crystal; space group; case; measured; theory; remark; mean atomic volume [Å3/atom]
hexagonal Pt3In2; P63/mmc; -1% uniaxial strain along [1-100]; -; r2SCAN meta-GGA; -; 18.9
MgHg3Te4; Amm2; -; -; vdW-DF; -; 38.7
monoclinic GaAl2P3; Cc; -2% uniaxial strain along [100]; -; GFN1-xTB (tight binding); -; 21.5
Rb2Pt3S4; Fmmm; -2% biaxial strain in the (001) plane; unstrained Rb2Pt3S4 (Fmmm): volume 25.59 Å³/atom (diffraction); MACE-MPA-0 (machine-learned potential); doubtful: it relaxed to a cell whose proportions differ from the given one's by over 8%; 26.0
orthorhombic Si5Sn; Cmmm; -; -; MACE-MPA-0 (machine-learned potential); doubtful: it relaxed to a cell whose proportions differ from the given one's by over 8%; 18.1
tetragonal Ba2TlSbO6; P4/mmm; P4/mmm order with 33% unlike pairs; -; DFT (PBEsol); -; 15.1
monoclinic C24H12; P21/c; at 4 GPa; C24H12 (P21/c) at ambient pressure: volume 9.92 Å³/atom (diffraction); r2SCAN+D3(BJ); -; 8.0
LiCuSO4; I-4; -; -; vdW-DF; -; 13.3
HfTi2Cu4Si4; Imm2; -; -; DFT (PBEsol); -; 13.7
tetragonal MoMnIr2; P4/mmm; -; -; DFT (PBEsol); -; 13.6
AsTe2; P-3m1; -; -; AM05; -; 27.1
Mn6SiGeC2; I-42m; +2% biaxial strain in the (001) plane; -; r2SCAN+rVV10; -; 11.7
orthorhombic Ir3Cu2Zn3; Immm; -; -; SevenNet-l3i5 (machine-learned potential); -; 13.5
tetragonal HfZrTi6Mn4; I4/mmm; at 5 GPa; -; DFT (PBEsol); -; 14.4
monoclinic InGaAl4Sb4P2; Cm; -; -; DFT (PBEsol); -; 26.8
orthorhombic C5H5BrClN; Pca21; at 1.5 GPa; C5H5BrClN (Pca21) at ambient pressure: volume 12.89 Å³/atom (297 K, diffraction); r2SCAN+D3(BJ); -; 11.4
TiRuPtCu; Pmmm; at 6 GPa; -; r2SCAN meta-GGA; -; 13.4
HfAuMn; I4mm; -; -; r2SCAN meta-GGA; not the ground state; 17.7
orthorhombic FeVO4; Cmmm; -; FeVO4 (Cmcm): volume 11.86 Å³/atom (diffraction); PET-OMat-S (machine-learned potential); -; 10.5
cubic NpSn3; Pm-3m; +1.5% biaxial strain in the (001) plane; unstrained NpSn3 (Pm-3m): volume 24.77 Å³/atom (diffraction); r2SCAN meta-GGA; -; 26.2
elpasolite Cs2NaScCl6; -; +2% biaxial strain in the (001) plane; -; PET-MAD-S 1.6 (machine-learned potential); -; 29.8
cubic LiCu3; Pm-3m; -; -; OFR2; -; 11.4
rhombohedral NiMoF6; R-3; -; -; HSE06 hybrid DFT; -; 13.6
monoclinic Ir8Ni3; C2/m; +0.75% uniaxial strain along [001]; -; DFT (PBEsol); -; 13.2
trigonal TaOsAgO6; P312; -1% biaxial strain in the (0001) plane; -; r2SCAN meta-GGA; -; 12.5
orthorhombic CrFeH; Pmma; -; -; DFT (PBEsol); -; 7.6
velikite (Cu2HgSnS4); -; at 8 GPa; -; DFT (PBEsol); -; 19.1
Mo2SnSe6; Cm; -; -; rev-vdW-DF2; -; 22.5
Sn2ZrS3Te3; P3m1; -; -; rev-vdW-DF2; -; 27.0
monoclinic Mn2Ir; C2/m; at 9 GPa; -; r2SCAN meta-GGA; -; 11.5
triclinic C6H4ClNO2; P1; at 6 GPa; C6H4ClNO2 (P1) at ambient pressure: volume 11.08 Å³/atom (90 K, diffraction); rVV10; -; 8.8
Cs3O4F; I4/mmm; at 4 GPa; -; PET-OMAD-S (machine-learned potential); -; 20.4